DFT results

B2 YZn [Pm-3m] by revPBE → density of states within about 0.2 eV of the Fermi level 1.134 states/eV per atom, mean Fermi velocity 3.045 10⁵ m/s
Cu by GGA-PBEsol → density of states within about 0.2 eV of the Fermi level 0.297 states/eV per atom, mean Fermi velocity 10.96 10⁵ m/s, shear modulus (Hill average) 58.58 GPa, Young's modulus (Hill average) 157.1 GPa, elastic constant C11 204.4 GPa, elastic constant C12 144.6 GPa; vs experiment: shear modulus = 44 GPa (approximate), Young's modulus = 130 GPa (fcc), C11 = 170 GPa (fcc, single crystal, listed beside 0 K calculations), C12 = 123 GPa (fcc, single crystal, 298 K)
RuO2 [P42/mnm], +0.5% uniaxial strain along [110] by GGA-PBEsol → density of states within about 0.2 eV of the Fermi level 0.572 states/eV per atom, Drude plasma energy (mean over directions) 3.662 eV, resistivity times mean free path, ρλ (mean over directions) 11.61 10⁻¹⁶ Ω m², energy relative to the unstrained cell 0.381 meV/atom, uniaxial stress, positive in tension 2.232 GPa; vs experiment: unstrained RuO2 (P42/mnm): plasma energy = 5.22 eV (Drude term of Drude-Lorentz fit, bulk)
ordered ZrTa₀.₅Nb₀.₅N₂ [P6̄m2] by GGA-PBE → density of states within about 0.2 eV of the Fermi level 0.387 states/eV per atom
delta′-NbN, biaxial ε_∥ = +2%, (0001) plane by GGA-PBEsol → density of states within about 0.2 eV of the Fermi level 0.238 states/eV per atom, mean Fermi velocity 4.776 10⁵ m/s, Drude plasma energy (mean over directions) 3.714 eV, Drude plasma energy (in the basal plane) 3.462 eV, Drude plasma energy (along c) 4.173 eV, resistivity times mean free path, ρλ (mean over directions) 18.46 10⁻¹⁶ Ω m²; vs experiment: NbN (Fm-3m): plasma energy = 7.17 eV (film, 295 K, Drude-Lorentz fit to published optical spectra), plasma energy = 8.89 eV (film, Drude-Lorentz fit to a published dielectric function)
HfTiCO [P4/mmm], using the TiHfCN cell parameters by r²SCAN → density of states within about 0.2 eV of the Fermi level 0.393 states/eV per atom, mean Fermi velocity 6.315 10⁵ m/s
CrB-type NbB, shear strain of +1.12% between the [010] and [001] directions by GGA-PBEsol → density of states within about 0.2 eV of the Fermi level 0.236 states/eV per atom, mean Fermi velocity 5.919 10⁵ m/s, Drude plasma energy (mean over directions) 4.884 eV, resistivity times mean free path, ρλ (mean over directions) 13.84 10⁻¹⁶ Ω m², energy relative to the unstrained cell 0.871 meV/atom, shear stress 2.230 GPa
NbRu2Al [Fm-3m] by DFT-LDA → density of states within about 0.2 eV of the Fermi level 0.092 states/eV per atom
NiAs-type TiAs by WC → density of states within about 0.2 eV of the Fermi level 0.813 states/eV per atom, mean Fermi velocity 2.961 10⁵ m/s
C15 W₂Zr, biaxial ε_∥ = -0.5%, (110) plane by rev-vdW-DF2 → density of states within about 0.2 eV of the Fermi level 0.464 states/eV per atom
Ba [Im3̄m] by r²SCAN → density of states within about 0.2 eV of the Fermi level 1.240 states/eV per atom, mean Fermi velocity 3.887 10⁵ m/s, Drude plasma energy (mean over directions) 2.893 eV, resistivity times mean free path, ρλ (mean over directions) 25.60 10⁻¹⁶ Ω m²
InCuNi [I4mm] by GGA-PBEsol → density of states within about 0.2 eV of the Fermi level 0.482 states/eV per atom, mean Fermi velocity 6.913 10⁵ m/s, shear modulus (Hill average) 27.91 GPa, Young's modulus (Hill average) 78.54 GPa, elastic constant C11 145.4 GPa, elastic constant C12 142.3 GPa